First-principles data

Task: estimate the r2SCAN+D3(BJ) result for GaHgSSe [R3m, rhombohedral].
Answer: V/N 23.8 Å^3/atom

Q: What does LDA give for an ultrathin sheet of C (remark: doubtful)?
A: The work function Φ is 4.48 eV.

Task: estimate the HSE06@PBE result for SnAl6ZnN8 [Pm, monoclinic] (uniaxial strain ∥ [010]: -4.5%).
Answer: computed lowest direct band-gap energy E_dir 3.363 eV

Task: estimate the PBEsol result for ZnCaO2 [P3m1, trigonal] (-1% isotropic strain within the (0001) plane).
Answer: energy difference ΔE with respect to the unstrained lattice 2.226 meV/atom and mean in-plane stress (negative in compression) -2.894 GPa

Q: What does GFN1-xTB (tight binding) give for B2NP [R3m, rhombohedral]?
A: The transverse wave speed cT in a polycrystalline solid is 7.444 km/s and the Debye temperature ΘD from the average sound velocity is 1176 K.

Q: What does PBEsol give for Zr2Hf2CN3 [P-6m2, hexagonal] (fixed Hf2Mo2CN3 cell)?
A: The ⟨dNN⟩ is 2.201 angstrom and the average nearest-neighbor distance at the 6-coordinate Zr site is 2.259 angstrom.

Q: What does PBEsol give for AgIn2Sn [R3m]?
A: The mass density is 7.646 g/cm^3, the ⟨dNN⟩ is 2.879 angstrom, the lattice constant a is 4.544 angstrom, the c is 33.25 angstrom and the first-shell ⟨d⟩ at the In site is 3.544 angstrom.

Task: estimate the PBEsol result for CoW3Si8 [Immm, orthorhombic].
Answer: near-Fermi-level density of states (DOS, window half-width ≈ 0.4 eV) 0.286 states/eV per atom

Task: estimate the MACE-MPA-0 (machine-learned potential) result for MnFePt3Ni3 [P4mm].
Answer: polycrystalline shear modulus in the Voigt-Reuss-Hill approximation 92.14 GPa, VRH-averaged elastic modulus E 241.1 GPa, single-crystal elastic constant C11 300.4 GPa, single-crystal elastic constant C12 164.5 GPa, single-crystal elastic constant C13 169.8 GPa and single-crystal elastic constant C33 278.9 GPa

Task: estimate the MACE-MPA-0 (machine-learned potential) result for Ir3RhO8 [Cmmm, orthorhombic].
Answer: polycrystalline shear modulus in the Voigt-Reuss-Hill approximation 76.97 GPa and VRH-averaged elastic modulus E 208.6 GPa

Task: estimate the PBE+U result for AlCoNaF6 [P321, trigonal].
Answer: V/N 11.8 Å^3/atom

Task: estimate the PBE+D3(BJ) result for MoWSe4 [Pmmn, orthorhombic] (-0.5% isotropic strain within the (010) plane) (remark: doubtful: the k-points may have missed a band edge, or a crossing of bands).
Answer: electron effective mass m* 0.73 mₑ

Task: estimate the MACE-MPA-0 (machine-learned potential) result for In3Y [Pm-3m, cubic] (fixed YTl3 cell).
Answer: polycrystalline shear modulus in the Voigt-Reuss-Hill approximation 22.03 GPa, VRH-averaged elastic modulus E 53.25 GPa, single-crystal elastic constant C11 54.64 GPa, single-crystal elastic constant C12 18.32 GPa, single-crystal elastic constant C44 25.07 GPa and νH 0.208

Q: What does PBEsol give for an ultrathin sheet of W2Sn2S4Te3Se?
A: The heat of formation is -0.16 eV per atom.

Task: estimate the PBE result for InSc3N4 [Cmmm, orthorhombic] (+2% strain along [001], no Poisson relaxation).
Answer: ⟨dNN⟩ 2.265 angstrom, shortest bond length from In to its first coordination sphere 2.338 angstrom and maximum first-shell In–neighbour separation r_max 2.355 angstrom

Q: What does PET-MAD-S 1.6 (machine-learned potential) give for Zr2CaBaO6 [P4/mmm, tetragonal] (at 10 GPa)?
A: The V/N is 13.6 Å^3/atom.

In experiments on ZrO2 (P42/nmc), the static permittivity is 26 (tetragonal, ceramic, 298 K, at 100 kHz).
Task: estimate the PBEsol result for tetragonal ZrO2 (remark: doubtful).
Answer: static dielectric constant κ 50.0

Experiment gives FeB (Pnma) a formation enthalpy of -71.1 kJ/mol, or -0.368 eV/atom (298 K).
Task: estimate the MACE-MPA-0 (machine-learned potential) result for beta-FeB [Pnma, orthorhombic].
Answer: heat of formation -0.39 eV per atom

Task: estimate the MACE-MPA-0 (machine-learned potential) result for zircon-type ScAsO4.
Answer: V/N 12.1 Å^3/atom

Q: What does PET-MAD-S 1.6 (machine-learned potential) give for InTl [Imma, orthorhombic]?
A: The relative energy vs. R-3m ordering is 3.033 meV/atom.

Task: estimate the r2SCAN result for Ti2ZrHf3N6 [P-1, triclinic] (-1.6% isotropic strain within the (001) plane).
Answer: V/N 10.8 Å^3/atom

Q: What does HSE06@PBE give for Si2CO6 [C2, monoclinic] (at 2 GPa)?
A: The computed lowest direct band-gap energy E_dir is 8.766 eV.

Task: estimate the SevenNet-0 (machine-learned potential) result for Cu3InO2 [Pmma, orthorhombic].
Answer: heat of formation -0.52 eV per atom

Experimentally, MnCaO3 (Pnma) has a formation enthalpy of -1238 kJ/mol (powder).
Q: What does PW91 give for perovskite MnCaO3 [Pnma, orthorhombic] (remark: not the ground state; doubtful: it includes the strain energy of another functional's geometry)?
A: The heat of formation is -2.51 eV per atom.

Task: estimate the r2SCAN result for ZnCdSSe [P3m1, trigonal] (+1.5% isotropic strain within the (11-20) plane).
Answer: lattice constant a 4.092 angstrom, c 13.68 angstrom, mass density 4.910 g/cm^3, ⟨dNN⟩ 2.455 angstrom, shortest bond length from Cd to its first coordination sphere 2.536 angstrom and maximum first-shell Cd–neighbour separation r_max 2.661 angstrom

As measured, LaSn3 (Pm-3m) has a Debye temperature of 205 K (calorimetric, experimental value quoted from Bucher et al.).
Task: estimate the PBE+D3 result for L12 LaSn3 [Pm-3m].
Answer: polycrystalline P-wave velocity 3.580 km/s, transverse wave speed cT in a polycrystalline solid 1.940 km/s and Debye temperature ΘD from the average sound velocity 212.8 K

Experimentally, SrSi2 (P4332) has a volume of 23.04 Å³/atom (diffraction).
Q: What does PBE give for SrSi2 [P-3m1, trigonal]?
A: The V/N is 23.6 Å^3/atom.

Task: estimate the SevenNet-l3i5 (machine-learned potential) result for Zr2HfO6 [P-3m1, trigonal].
Answer: V/N 11.2 Å^3/atom

Q: What does LDA (VWN)+SOC give for alpha-BiLi (uniaxial strain ∥ [100]: +0.8%)?
A: The near-Fermi-level density of states (DOS, window half-width ≈ 0.2 eV) is 0.327 states/eV per atom and the Fermi velocity averaged over the Fermi surface is 11.35 10⁵ m/s.

Task: estimate the PBE result for GaFe3O6 [R3, rhombohedral] (-1% isotropic strain within the (0001) plane).
Answer: lattice strain perpendicular to the (0001) planes 0.857 %

Q: What does PBEsol give for GaInSc2O6 [R3, rhombohedral] (uniaxial strain ∥ [11-20]: -2.4%)?
A: The mean lateral strain ε_lat is 0.877 %.

Q: What does LDA give for TaTiGe2Si2 [F222, orthorhombic] (uniaxial strain ∥ [100]: -1.5%)?
A: The computed VBM–CBM gap is 0.00 eV.